DFT results

Experimentally, unstrained CuSn (P63/mmc) has a volume of 19.33 Å³/atom (diffraction).
Task: estimate the DFT-PBEsol result for CuSn in P6/mmm (+1.2% biaxial strain in the (0001) plane).
Answer: atomic volume 18.9 Å³/atom

Task: estimate the rSCAN result for ordered Ga0.75In0.25N in P-43m, #215.
Answer: atomic volume 12.5 Å³/atom

Task: estimate the r2SCAN+D3(BJ)-ATM result for ordered Sn0.875Si0.125 in P3m1, #156 (+0.75% biaxial strain in the (10-10) plane).
Answer: atomic volume 33.2 Å³/atom

Q: What does PBE+D3(BJ) give for GaInCu2Te4 in I-4, #82?
A: The atomic volume is 28.3 Å³/atom.

Task: estimate the GFN1-xTB (tight binding) result for MoW2NbSe8 in Imm2, #44 (+0.75% biaxial strain in the (010) plane).
Answer: atomic volume 18.9 Å³/atom

Q: What does GFN1-xTB (tight binding) give for Al3Ga2P2As3 in R3m, #160 (+3% uniaxial strain along [1-100])?
A: The atomic volume is 22.5 Å³/atom.

Q: What does PBE+U give for GdBGeO5 in P3_1, #144?
A: The atomic volume is 11.7 Å³/atom.

Measurements on GeO2 (P42/mnm) find a volume of 9.22 Å³/atom (diffraction).
Task: estimate the r2SCAN+D3(BJ) result for α-PbO2-type GeO2 in Pbcn, #60.
Answer: atomic volume 9.1 Å³/atom

Q: What does DFT-PBE give for Mn3Nd3Sb4 in Fdd2, #43?
A: The atomic volume is 24.8 Å³/atom.

As measured, Pb4Pt (P4/nbm) has a volume of 26.55 Å³/atom (diffraction).
Task: estimate the DFT-PBEsol result for Pb4Pt in P4/nbm, #125.
Answer: atomic volume 26.5 Å³/atom

Q: What does SevenNet-0 (machine-learned potential) give for PdPt7GeSi7 in Pm, #6 (-0.75% uniaxial strain along [001])?
A: The atomic volume is 15.6 Å³/atom.

Q: What does DFT-r2SCAN give for SrAl2PbO6 in P4/mmm (at 2 GPa)?
A: The atomic volume is 10.6 Å³/atom.

Task: estimate the DFT-PBEsol result for Ta2Hf3 in P3m1, #156.
Answer: atomic volume 19.9 Å³/atom

Task: estimate the DFT-r2SCAN result for ordered Sc0.5In0.5N in P3m1, #156.
Answer: atomic volume 12.0 Å³/atom

Q: What does DFT-PBE give for ordered Si0.5Ge0.5 in R-3m, #166?
A: The atomic volume is 22.1 Å³/atom.

As measured, CdSe (P63mc) has a volume of 28.05 Å³/atom (diffraction).
Task: estimate the DFT (LDA) result for cadmoselite (CdSe).
Answer: atomic volume 27.6 Å³/atom